First-principles data

## CsBiMo₂O₈ in P3̄m1
PBEsol results
arithmetic mean of the Voigt and Reuss shear moduli: 10.06 GPa
Hill Young's modulus EH: 26.30 GPa
elastic tensor component C11: 49.66 GPa
elastic tensor component C12: 25.29 GPa
elastic tensor component C13: 12.48 GPa

## Mo₃Ru₃Al₅ in Cm
PET-OMat-S (machine-learned potential) results
arithmetic mean of the Voigt and Reuss shear moduli: 72.16 GPa
Hill Young's modulus EH: 188.6 GPa
ν_VRH: 0.307
vL (polycrystal): 5.936 km/s
polycrystalline transverse sound velocity: 3.133 km/s
Debye temperature from elastic wave velocities: 423.7 K

## ordered In₀.₅Al₀.₅As in P4̄m2, lattice parameters set to InAlP₂ values
PET-OMat-S (machine-learned potential) results
arithmetic mean of the Voigt and Reuss shear moduli: 26.15 GPa
Hill Young's modulus EH: 71.91 GPa
elastic tensor component C11: 140.8 GPa
elastic tensor component C12: 63.42 GPa
elastic tensor component C13: 85.04 GPa
elastic tensor component C33: 113.8 GPa

## gamma-InSe in R3m
SevenNet-0+D3(BJ) (machine-learned potential) results
arithmetic mean of the Voigt and Reuss shear moduli: 7.16 GPa
Hill Young's modulus EH: 19.52 GPa
elastic tensor component C11: 58.67 GPa
elastic tensor component C12: 31.17 GPa
elastic tensor component C13: 11.93 GPa
elastic tensor component C33: 21.95 GPa
lab value: C33 = 36 GPa

## RbKMg₂F₆ in Fm3̄m
PBE results
arithmetic mean of the Voigt and Reuss shear moduli: 42.10 GPa
Hill Young's modulus EH: 104.1 GPa
elastic tensor component C11: 115.7 GPa
elastic tensor component C12: 40.64 GPa
elastic tensor component C44: 45.45 GPa

## Cu in Fm-3m
PBEsol results
remark: doubtful
arithmetic mean of the Voigt and Reuss shear moduli: 61.89 GPa
Hill Young's modulus EH: 166.1 GPa
elastic tensor component C11: 217.0 GPa
elastic tensor component C12: 153.9 GPa
elastic tensor component C44: 96.86 GPa
ν_VRH: 0.342
lab value: shear modulus = 46 GPa (fcc), Young's modulus = 117 GPa (fcc), C11 = 168.4 GPa (cubic, single crystal, 298 K), C12 = 121.4 GPa (cubic, single crystal, 298 K), C44 = 75 GPa (cubic, single crystal, 298 K), Poisson's ratio = 0.35 (annealed)

## Ga₂O₃ in R3̄, lattice parameters set to Al₂O₃ values
PBEsol results
arithmetic mean of the Voigt and Reuss shear moduli: 115.6 GPa
Hill Young's modulus EH: 307.5 GPa
elastic tensor component C11: 541.5 GPa
elastic tensor component C12: 263.7 GPa
elastic tensor component C13: 197.2 GPa
lab value: unstrained Ga2O3 (β, C2/m): shear modulus = 88 GPa (298 K, Voigt average of measured single-crystal stiffnesses), Young's modulus = 261 GPa (single crystal, nanomechanical resonators)

## HfMoSi₂C₄ in P3m1
PET-OMat-S (machine-learned potential) results
arithmetic mean of the Voigt and Reuss shear moduli: 59.24 GPa
Hill Young's modulus EH: 160.4 GPa
elastic tensor component C11: 313.5 GPa
elastic tensor component C12: 112.2 GPa
elastic tensor component C13: 105.5 GPa
elastic tensor component C33: 371.1 GPa